DFT results

PET-MAD-S 1.6 (machine-learned potential) gives Li<sub>2</sub>CsAsBr<sub>6</sub> in R-3, no. 148 a volume of 34.3 Å³ per atom. GGA-PBEsol predicts that GaNi<sub>6</sub>Ta in P4/mmm, no. 123 has a volume of 11.4 Å³ per atom. GGA-PBEsol gives AlBN<sub>2</sub> in R3m, no. 160 a volume of 8.2 Å³ per atom. r²SCAN predicts that Ag<sub>2</sub>CuK<sub>3</sub>C<sub>6</sub> in C2/m, no. 12 has a volume of 23.4 Å³ per atom. SevenNet-l3i5 (machine-learned potential) predicts that Sr2PtH4 in I4/mmm (-1% biaxial strain in the (001) plane) has a volume of 14.7 Å³ per atom. rev-vdW-DF2 predicts that Pt4Mg3In5 in P-43m has a volume of 21.9 Å³ per atom. PET-MAD-S 1.6+D3(BJ) (machine-learned potential) gives MoBr<sub>6</sub> in P-31m, no. 162 (at 4.5 GPa) a volume of 24.5 Å³ per atom. HISS+SOC gives Zr<sub>4</sub>CN<sub>3</sub> in Pm, no. 6 a volume of 13.7 Å³ per atom. LDA gives InNb<sub>3</sub> in P4/mmm, no. 123 a volume of 18.0 Å³ per atom. In the lab, InNb3 (Pm-3n) shows a volume of 18.64 Å³/atom (diffraction). r²SCAN predicts that Cu<sub>4</sub>TiSc<sub>3</sub> in P4/mmm, no. 123 has a volume of 16.3 Å³ per atom. optB88-vdW gives Zr<sub>2</sub>Hf<sub>2</sub>CN in Cmmm, no. 65 a volume of 16.2 Å³ per atom. HSE gives NbPd2 in Immm (-3% biaxial strain in the (100) plane) a volume of 15.1 Å³ per atom. SevenNet-0 (machine-learned potential) predicts that Ba2Cu3Ag in Cm has a volume of 27.1 Å³ per atom. r²SCAN gives GaAuTi in F-43m, no. 216 (biaxially strained by -3.6% in the (001) plane) a volume of 18.0 Å³ per atom. rVV10 predicts that Hf<sub>3</sub>Se<sub>4</sub>Te<sub>2</sub> in C2/m, no. 12 (biaxially strained by -3% in the (100) plane) has a volume of 27.3 Å³ per atom. HSE gives FeInF<sub>6</sub> in P-1, no. 2 (-0.5% [11-20] uniaxial strain) a volume of 14.9 Å³ per atom. PET-OMAD-S (machine-learned potential) gives Ca<sub>4</sub>P<sub>2</sub>O in I4/mmm, no. 139 a volume of 21.1 Å³ per atom. SevenNet-l3i5 (machine-learned potential) predicts that V2W in C2/m has a volume of 14.3 Å³ per atom. HSEsol gives BaSbAs in Amm2, no. 38 (at 1.5 GPa) a volume of 30.4 Å³ per atom. HISS predicts that Pd<sub>2</sub>Ta<sub>5</sub> in I4/mmm, no. 139 has a volume of 17.0 Å³ per atom. rMS-RPBEl predicts that CuPdPtHf in I-4m2, no. 119 has a volume of 15.2 Å³ per atom. GGA-PBEsol gives Fe<sub>5</sub>Ni in P2/m, no. 10 (remark: doubtful) a volume of 10.3 Å³ per atom. r²SCAN+D4 predicts that Au in Fm-3m (+0.75% uniaxial strain along [111]) (remark: doubtful: the k-mesh, or the interpolation on it, may be too coarse) has a volume of 17.4 Å³ per atom. Experimentally, unstrained Au (Fm-3m) has a volume of 16.96 Å³/atom (diffraction). GGA-PBEsol predicts that Cu<sub>2</sub>CaSiP in I4mm, no. 107 has a volume of 15.3 Å³ per atom. r²SCAN+D3(BJ) predicts that NbTaF<sub>8</sub> in Cmmm, no. 65 has a volume of 13.2 Å³ per atom. GGA-PBEsol predicts that CuAl2-type NiTa<sub>2</sub> (biaxially strained by -2% in the (100) plane) has a volume of 14.9 Å³ per atom. As measured, unstrained NiTa2 (I4/mcm) has a volume of 15.55 Å³/atom (diffraction). vdW-DF3-opt1 gives SnSrP<sub>2</sub>O<sub>8</sub> in P-3, no. 147 a volume of 12.6 Å³ per atom. Measurements on SnSrP2O8 (C2/c) find a volume of 13.23 Å³/atom (293 K, diffraction). r²SCAN gives MgAgAs-type PtTiGe a volume of 17.6 Å³ per atom. GFN1-xTB (tight binding) gives beryllium telluride in F-43m, no. 216 a volume of 21.4 Å³ per atom. r²SCAN predicts that RbKI<sub>2</sub>O<sub>6</sub> in Pm, no. 6 has a volume of 18.2 Å³ per atom. r²SCAN gives B<sub>2</sub>NP in P-4m2, no. 115 (+2% [001] uniaxial strain) a volume of 8.8 Å³ per atom. PET-OMat-S (machine-learned potential) gives Cd3SSeTe in P3m1 a volume of 24.4 Å³ per atom.